At the r²SCAN level, monoclinic RhBi2 shows a volume per atom of 24.8 Å3/atom. Experimentally, it has a volume of 24.14 Å³/atom (diffraction).